DFT results

Calculations on Mg2HfGeO6 (R3) with PBE yield a volume per atom of 10.9 A^3/atom.

With MACE-MPA-0 (machine-learned potential), we obtain for MoSi$_6$W$_2$ (No. 12) a volume per atom of 13.5 A^3/atom.

With PBEsol, we obtain for CuMg$_3$O$_4$ (No. 221) a volume per atom of 9.2 A^3/atom.

With PBE, we obtain for AsBiF$_{12}$Li$_2$ (No. 2) a volume per atom of 14.2 A^3/atom.

With PET-OMat-S+D3(BJ) (machine-learned potential), we obtain for GaH$_3$O$_3$ (No. 14) a volume per atom of 7.9 A^3/atom.

With PET-OMAD-S (machine-learned potential), we obtain for ordered Ga$_{0.75}$Al$_{0.25}$P (No. 38) (+2% (001) biaxial strain) a volume per atom of 20.6 A^3/atom.

Calculations on N$_2$SiZn (No. 166) with PBEsol yield a volume per atom of 8.5 A^3/atom.

Measurements on Hf (P63/mmc) find a volume of 22.35 Å³/atom (diffraction). Calculations on hcp Hf (No. 194) with r²SCAN (remark: doubtful) yield a volume per atom of 22.2 A^3/atom.

Calculations on MnTe$_2$Zn (No. 164) with PBEsol (remark: not the ground state) yield a volume per atom of 22.6 A^3/atom.

Calculations on Cl$_4$CoCr (No. 65) (at 2 GPa) with PET-OMat-S (machine-learned potential) yield a volume per atom of 19.3 A^3/atom.

With PET-OMat-S (machine-learned potential), we obtain for Fe$_2$Mn$_2$N (No. 65) a volume per atom of 10.3 A^3/atom.

Calculations on GeN$_4$SiZr (No. 8) with PET-OMat-S+D3(BJ) (machine-learned potential) yield a volume per atom of 11.0 A^3/atom.

Calculations on Sc2AlInN4 (Imma) (Imma order with 46% unlike pairs) with PET-MAD-S 1.6 (machine-learned potential) yield a volume per atom of 10.9 A^3/atom.

With PET-OMAD-S+D3(BJ) (machine-learned potential), we obtain for ordered GaSe$_{0.5}$S$_{0.5}$ (No. 187) (P$\bar{6}$m2 configuration, 33% heteroatomic pairs) a volume per atom of 21.4 A^3/atom.

Calculations on IrCuAl2 (Cmme) (-1.2% biaxial strain in the (010) plane) with PET-OMAD-S (machine-learned potential) yield a volume per atom of 13.0 A^3/atom.

With PBE, we obtain for hexagonal Laves phase Fe$_2$Hf (under uniaxial strain of +2.25% in the [0001] direction) a volume per atom of 14.3 A^3/atom.